Calculated properties

[MACE-MPA-0 (machine-learned potential)] Fe3Ni (space group Fm-3m): volume = 11.8 Å³/atom
[r2SCAN+rVV10] Pb2MoO5 (space group I4mm): volume = 17.9 Å³/atom [observed: Pb2MoO5 (C2/m): volume = 17.19 Å³/atom (293 K, diffraction)]
[GGA-PBEsol] La4Fe4Si3Ge5 (space group Cm): volume = 18.2 Å³/atom
[rVV10] ZrSe2I2 (space group C2/m): volume = 32.9 Å³/atom
[SCAN+rVV10] Hg3InGa2Te3I3 (space group P31m): volume = 34.2 Å³/atom
[GGA-PBEsol] NbRhAl2 (space group Cmmm): volume = 14.7 Å³/atom
[HSEsol] HfNb3In2 (space group P1): volume = 19.1 Å³/atom
[GGA-PBEsol] Rb2CdSnTe4 (space group I-42m): volume = 35.0 Å³/atom